Simulation summary

tetragonal TiMoTe (titanium molybdenum telluride) (space group P4/nmm, No. 129) / r²SCAN+D4 / ΔHf: -0.42 eV per atom
orthorhombic sodium magnesium phosphate (space group Pca2₁, No. 29) / r²SCAN+rVV10 (remark: without LO-TO splitting) / highest-frequency Γ mode without LO–TO splitting: 1131 cm-1
orthorhombic RbNbS₃ (rubidium niobium sulfide) (space group Cmc2₁, No. 36) / DD-r²SCANH with spin-orbit coupling / calculated band-gap energy: 1.71 eV
tetragonal magnesium indium telluride (space group I4̄, No. 82) / r2SCAN meta-GGA / ΔHf: -0.64 eV per atom
orthorhombic RbAcHf₂O₆ (rubidium actinium hafnium oxide) (space group Pmn2₁, No. 31) / r2SCAN meta-GGA / volume: 14.2 Å³ per atom
monoclinic Ge₅Te₄Br₂ (space group Cm, No. 8) / optB86b-vdW / net magnetic moment μ: 0.00 μB per atom
tetragonal cesium lanthanum double tungstate (space group I4̄, No. 82) / r2SCAN meta-GGA / ε∞ (r2SCAN): 3.57
orthorhombic SrAg₂GeS₄ (space group I222, No. 23) / r²SCAN+rVV10 / net magnetic moment μ: 0.00 μB per atom
cubic Cs₃BiF₆ (cesium bismuth fluoride) (space group Fm3̄m, No. 225) / HSE06 hybrid DFT (remark: without LO-TO splitting) / highest-frequency Γ mode without LO–TO splitting: 460 cm-1
orthorhombic bismuth oxysulfide (space group Pnnm, No. 58) / r²SCAN+D4, averaged at 300 K / direction-averaged hole mass: 1.01 m₀
LiSc(CN2)2 (space group P2/m) / r²SCAN+rVV10 / calculated min. direct gap: 2.23 eV
trigonal Rb₂TlI₂Br (space group P3̄m1, No. 164) / HSE06 hybrid DFT / calculated band-gap energy: 4.09 eV
hexagonal thorium monosulfide (space group P6₃/mmc, No. 194) / r2SCAN meta-GGA / electron-phonon resistivity at 300 K: 29.1 micro-ohm cm [observed: ThS (Fm-3m): resistivity 20 μΩ cm (polycrystal, 295 K, approximate value)]
Lu5PtTe4 (space group I4/m) / r²SCAN+rVV10, for the best-conducting or the mean polarisation / lowest plasmon energy (best-conducting or mean polarization): 16.03 eV
triclinic Cs₄Te₂Se₃S (space group P1, No. 1) / G0W0 with the Wannier-Mott model (from r²SCAN) / lowest G₀W₀-BSE excitation energy at Q = 0: 1.88 eV
rhombohedral intermetallic KNaPb₂ (space group R3̄m, No. 166) / r²SCAN+rVV10 / volume: 34.8 Å³ per atom
TiSF (space group Pmmn) / rev-vdW-DF2 / calculated band-gap energy: 0.00 eV
rhombohedral strontium uranate (space group R3̄m, No. 166) / r2SCAN meta-GGA / ε∞: 5.63 / frequency of the lowest Γ-point optical mode: 126 cm-1 / highest zone-centre phonon wavenumber with the longitudinal-optical (LO) correction: 751 cm-1 / lowest polar transverse optical phonon frequency ωTO: 126 cm-1 / birefringence Δn at zero frequency: 1.17
Sr3SnSeS3 (space group R3m) / r2SCAN meta-GGA / electron effective mass: 0.50 m₀
InTa2Se4 (space group Imm2) / r²SCAN+rVV10, for the best-conducting or the mean polarisation (remark: above a zero of ε1 at 0.84 eV that is too damped to count) / lowest plasmon energy (best-conducting or mean polarization): 19.37 eV
K2PdTe2 (space group Immm) / r2SCAN meta-GGA / ε∞ (r2SCAN): 6.79
SrMg2Cd (space group Fm-3m), wavelength: 633, thickness: 10 / PBEsol, from the optical spectrum / Drude plasma energy ħω_p: 4.33 eV
tetragonal Li₂GeN₂ (space group I4̄2d, No. 122) / r²SCAN+rVV10 / ΔHf: -0.61 eV per atom
rhombohedral Ca₄GeO₆ (space group R3̄c, No. 167) / r2SCAN meta-GGA / ΔHf: -2.87 eV per atom
trigonal In₅Se₅Br₃ (space group P3m1, No. 156) / r²SCAN+rVV10 / volume: 29.4 Å³ per atom
orthorhombic K₂ZrS₃ (potassium zirconium sulfide) (space group Cmc2₁, No. 36) / r²SCAN+rVV10 / volume: 28.5 Å³ per atom
tetragonal Pd₂AuH₂ (palladium gold hydride) (space group I4/mmm, No. 139) / anisotropic Eliashberg theory in PBEsol / anisotropic Eliashberg Tc: 15.6 K
hexagonal Zr₃Mo₂Al₃B (zirconium molybdenum aluminum boride) (space group P6₃/mcm, No. 193) / r2SCAN meta-GGA / spin polarization P of the electric current (P < 0 for minority spin): 0.0 %
rhombohedral CaAgBr₃ (calcium silver bromide) (space group R3c, No. 161) / HSE06 hybrid DFT / calculated min. direct gap: 3.57 eV
Hf5Tc2Ni3Sb5 (space group C2), species: O2 / r2SCAN meta-GGA / energy released on O₂ uptake: 10.51 eV per molecule / relative mass taken up as O₂ in the first step: 1.3 %
Ti3WRe (space group R3m) / r2SCAN meta-GGA / ΔHf: -0.21 eV per atom
rhombohedral LiTaTeO₆ (space group R3, No. 146) / r2SCAN meta-GGA / modulus of rigidity (G): 109 GPa / Young's modulus: 253 GPa